Simulation summary

Hf₂TiWN₄ (P2/m, no. 10) was studied in DFT-PBEsol (remark: doubtful: it includes the strain energy of another functional's geometry), where its energy of formation equals -1.49 eV per atom.

Cr₃NiSb₄ (P3̄m1, no. 164) was studied in DFT-PBEsol, where its density of states within about 0.2 eV of the Fermi level equals 0.735 states/eV per atom, its spin polarisation near the Fermi level equals -8.61 % and its largest spin moment on one atom equals 2.724 μB.

Within Stillinger-Weber (force field), Zn₅S₄Se (R3m, no. 160) (remark: without LO-TO splitting) is found to have a top optical phonon of 467 cm⁻¹.

VO (I4/mmm, no. 139) (+5.4% shear strain between [110] and [001]) was studied in DFT (LDA), where its net moment equals 0.00 μB per atom.

Within DFT-PBEsol, 27R-SiC (R3m, no. 160) is found to have a hole mass (harmonic mean over directions) of 0.624 m_e. Measurements on SiC (phase not stated) find a hole mass of 1 m_e.

Within EAM (force field), Ta (Im-3m) (+0.8% uniaxial strain along [110]) is found to have a volume of 18.1 Å³ per atom. Measurements on unstrained Ta (Im-3m) find a volume of 18.06 Å³/atom (diffraction).

Within DFT-PBEsol, Na3Li2F5 (R-3m) is found to have an energy of formation of -2.78 eV per atom.

Within optB88-vdW, HfTaTi₂Si₄ (Pmmm, no. 47) (at 6 GPa) is found to have a density of states within about 0.2 eV of the Fermi level of 0.524 states/eV per atom.

zinc-blende ZnS (-1% biaxial strain in the (001) plane) was studied in GLLB-SC, where its calculated smallest direct gap equals 3.748 eV. As measured, unstrained ZnS (sphalerite, F-43m) has a band gap of 3.6 eV.

CrWN₂ (Pmm2, no. 25) was studied in MACE-MPA-0 (machine-learned potential), where its volume equals 9.1 Å³ per atom.

Within HSE06@PBE, Bi2Ga2Al2S9 (Pbam) is found to have a calculated smallest direct gap of 2.257 eV.

Within PET-OMAD-S (machine-learned potential), YGa₃ (Pm3̄m, no. 221) (at 10 GPa) (remark: without LO-TO splitting) is found to have a top optical phonon of 249 cm⁻¹.

Within HSE06@PBE, W₄S₅Se₃ (Cm, no. 8) (Cm order with 25% unlike pairs) is found to have a calculated smallest direct gap of 1.858 eV.

Within DFT-PBE, Mo6GaAs (Pm-3) (+2% biaxial strain in the (001) plane, other dimensions held) (remark: doubtful) is found to have a density of states within about 0.2 eV of the Fermi level of 0.507 states/eV per atom.

PdSc₂SnO₆ (P6̄m2, no. 187) (on the lattice of NiSc2SnO6) was studied in DFT-PBEsol, where its mean distance to the nearest neighbour equals 2.009 Å and its mean distance from the Pd site to its 5 nearest neighbours equals 1.991 Å.

CoMo (Pm3̄m, no. 221) was studied in PET-OMat-S (machine-learned potential), where its volume equals 13.5 Å³ per atom.